According to mBJ, Ag2AlInTe4 (I-4, #82) has a computed lowest direct bandgap of 1.390 eV.

At the GFN1-xTB (tight binding) level, ordered W0.75Mo0.25Se2 (P-6m2, #187) (+3% uniaxial strain parallel to [11-20]) shows an average electron effective mass of 1.00 m0.

At the DFT-HSE06 level, a two-dimensional crystal of moly disulfide (uniaxially strained by +1.5% along a shortest lattice vector) shows a computed band gap Eg of 2.2 eV.

At the DFT-PBEsol level, a two-dimensional crystal of germanium(II) selenide (uniaxial strain εyy = -1%, y in-plane and ⊥ shortest lattice vector) shows an in-plane transverse strain of 0.432 %.

According to DFT-r2SCAN, Sr2CoAg (P4/mmm, #123) has a N(E) within ~0.2 eV of EF of 0.635 states/eV per atom, an average Fermi velocity of 3.469 10⁵ m/s, a near-EF spin polarization of -39.65 % and a highest spin magnetic moment among all atomic sites of 1.629 Bohr magnetons.

According to DFT-PBE, In5PAs2Sb2 (R3m, #160) has an average volume per atom of 32 Å³/atom.

According to HSE06@PBE, GaB5N4P2 (Amm2, #38) (at p = 4.5 GPa) has a computed lowest direct bandgap of 1.135 eV.

At the DFT (LDA) level, dyscrasite (Ag3Sb) (Pmm2, #25) (+1.6% uniaxial strain parallel to [100]) shows a computed band gap Eg of 0.0 eV. Experimentally, unstrained Ag3Sb (phase not stated) has a band gap of 0 eV (metallic, no gap).

According to DFT-PBE, K6MnTe4 (P6_3mc, #186) (ferromagnetically ordered) has a highest spin magnetic moment among all atomic sites of 4.057 Bohr magnetons.

According to MACE-MPA-0 (machine-learned potential), SnGeSi2O8 (Cmmm, #65) (remark: without LO-TO splitting) has a highest-frequency Γ mode without LO–TO splitting of 870 1/cm.

According to DFT-PBEsol, HfGeO4 (P-4m2) has an average electron effective mass of 0.25 m0.

According to DFT-r2SCAN, Au2Bi (Fd-3m) has an average volume per atom of 22 Å³/atom. As measured, it has a volume of 20.87 Å³/atom (diffraction).

At the optB88-vdW level, sodium lanthanum titanate (I-42m, #121) (at p = 8 GPa) (remark: doubtful) shows a mh* (harmonic average over directions) of 2.092 m0.

At the MACE-MPA-0 (machine-learned potential) level, ordered InP0.5Sb0.5 (R3m, #160) shows a c44 of 15.98 GPa.

At the DFT-PBE level, Cs2NaBr3 (P-3m1) shows a computed band gap Eg of 4.1 eV.

At the DFT-PBEsol level, manganese monoselenide (Cmc2_1, #36) (uniaxially strained by +2% along [010], zero transverse strain) shows a ⟨dNN⟩ of 2.476 Å, a shortest Se–neighbor distance in the first coordination shell of 2.476 Å and a maximum first-shell bond length around selenium of 2.487 Å.

According to PET-OMat-S (machine-learned potential), SrTiNi2Zn (Amm2, #38) (+2% isotropic strain within the (001) plane) has an E_strain of 3.319 meV per atom and an average in-plane stress (tensile positive) of 1.294 GPa.

According to HSE06@PBE, PbAs2S4 (Pnma, #62) (at p = 2 GPa) has a computed lowest direct bandgap of 1.454 eV.

At the DFT-PBEsol level, BaCaZr2O6 (Pm, #6) shows an average volume per atom of 14 Å³/atom.

At the DFT-PBE level, A-type lutetium sesquioxide (P-3m1, #164) shows an enthalpy of formation of -3.4 eV atom⁻¹. In the lab, Lu2O3 (Ia-3) shows a formation enthalpy of -1879 kJ/mol.

According to DFT-PBE, La6Co12PdZn4 (Im-3m, #229) has a unit-cell parameter a of 9.265 Å.

At the DFT (LDA) level, CoAl2 (P-3m1, #164) (ferromagnetically ordered) shows an enthalpy of formation of -0.3 eV atom⁻¹.

At the DFT-r2SCAN level, tungsten mononitride (P6_3mc, #186) shows a N(E) within ~0.2 eV of EF of 0.654 states/eV per atom.

At the MACE-MPA-0 (machine-learned potential) level, Cd2HgF6 (P-3m1, #164) (-1.5% isotropic strain within the (0001) plane) shows an E_strain of 1.207 meV per atom and an average in-plane stress (tensile positive) of -0.896 GPa.